With DFT (r2SCAN), we obtain for VTi2Si3C6 (P3m1) (-1% uniaxial strain along [11-20]) a calculated band gap of 0.00 eV.

With HISS, we obtain for vanadium pentasulfide (Pmmn) a mean electron effective mass of 1.20 electron masses.

With HSE12, we obtain for Y2ZnIn intermetallic (Imm2) a density of states within about 0.2 eV of the Fermi level of 0.472 states/eV per atom and a mean Fermi velocity of 4.044 10⁵ m/s.

With PBEsol+DMFT, we obtain for manganese diboride (P6/mmm) (-1.2% uniaxial strain along [0001]) a largest lasting moment of a d shell in the paramagnet of 1.494 μB and a largest instantaneous moment of a d shell of 2.291 μB.

With DFT (PBEsol), we obtain for silver metaphosphate (R-3) (on the lattice of AgVO3) (remark: doubtful: the gap is so narrow that the bands may be inverted) a mean electron effective mass of 0.22 electron masses.

Calculations on the scandium vanadium tantalum oxide ScVTa2O8 (P2) with SevenNet-l3i5 (machine-learned potential) (remark: without LO-TO splitting) yield a highest zone-center phonon frequency of 771 cm⁻¹.

Calculations on Ti2SiWC4 (P3m1) with DFT (PBEsol) yield a formation energy of 0.03 eV per atom.

Calculations on Zn3CdBi intermetallic (P21/m) with DFT (PBEsol) (remark: without LO-TO splitting) yield a highest zone-center phonon frequency of 168 cm⁻¹.

With hybrid DFT (HSE06), we obtain for MnFe6 intermetallic (C2/m) (+3% uniaxial strain along [010]) (remark: not the ground state; doubtful: it relaxed to a cell whose proportions differ from the given one's by over 8%) a density of states within about 0.2 eV of the Fermi level of 0.421 states/eV per atom, a spin polarisation near the Fermi level of -47.65 %, a largest spin moment on one atom of 3.997 μB, an energy relative to the unstrained cell of 8.380 meV/atom and a uniaxial stress, positive in tension of 4.887 GPa.

Calculations on the copper chromium tantalum sulfide Cu2Cr3TaS8 (R-3m) with hybrid DFT (HSE06) (remark: not the ground state) yield a largest spin moment on one atom of 2.964 μB.

Calculations on C2H6Cl5TaTe (Cmc21) (at 2 GPa) with HSE06+D3(BJ) yield a volume of 15.3 Å³ per atom. Experimentally, C2H6Cl5TaTe (Cmc21) at ambient pressure has a volume of 17.25 Å³/atom (100 K, diffraction).

With MACE-MPA-0 (machine-learned potential), we obtain for the cerium iron germanide Ce2FeGe4 (Amm2) (-1% uniaxial strain along [100]) a volume of 20.3 Å³ per atom.

Calculations on Fr4Mg2TeSe3 (Cm) with mTASK yield a mean electron effective mass of 0.29 electron masses.

Calculations on Cd4SSe2Te (P-4m2) (+1% uniaxial strain along [001], other dimensions held) with Stillinger-Weber (force field) yield an energy relative to the unstrained cell of 0.710 meV/atom and a uniaxial stress, positive in tension of 0.812 GPa.

With DFT (r2SCAN), we obtain for IrCu2Al4 (Cmmm) (at 1.5 GPa) a density of states within about 0.2 eV of the Fermi level of 0.225 states/eV per atom.

With DFT (r2SCAN), we obtain for IrCo5Ag2 intermetallic (Amm2) a volume of 13.1 Å³ per atom.

Calculations on C2H3P5O2 (P212121) with rVV10 (remark: without LO-TO splitting) yield a highest zone-center phonon frequency of 3110 cm⁻¹.

Calculations on a two-dimensional crystal of ScSbSe3 with PET-OMAD-S (machine-learned potential) yield a lowest optical phonon at the zone centre (negative if imaginary) of 55.01 cm⁻¹.

With DFT (PBEsol), we obtain for Nb2TaIrO8 (Imm2) a formation energy of -2.28 eV per atom.

Calculations on TaWS5 (C2/c) (at 3 GPa) with DFT (PBEsol) yield a volume of 20.4 Å³ per atom.

With AK13, we obtain for r-BN (R3m) (+1.5% shear strain between [1-100] and [11-20]) (remark: doubtful) a hole mass (harmonic mean over directions) of 1.102 m_e.

With vdW-DF-C09, we obtain for ZrSnSe2S2 (P-4) (remark: doubtful: it relaxed to a cell whose proportions differ from the given one's by over 8%) a volume of 27.5 Å³ per atom.

With vdW-DF-cx, we obtain for Sn2CdO2I2 (C2/m) (remark: without LO-TO splitting) a highest zone-center phonon frequency of 417 cm⁻¹.

Calculations on the hafnium titanium bismuth antimonide Hf2Ti2BiSb (I4mm) with hybrid DFT (HSE06) yield a lowest optical phonon at the zone centre (negative if imaginary) of 68.26 cm⁻¹.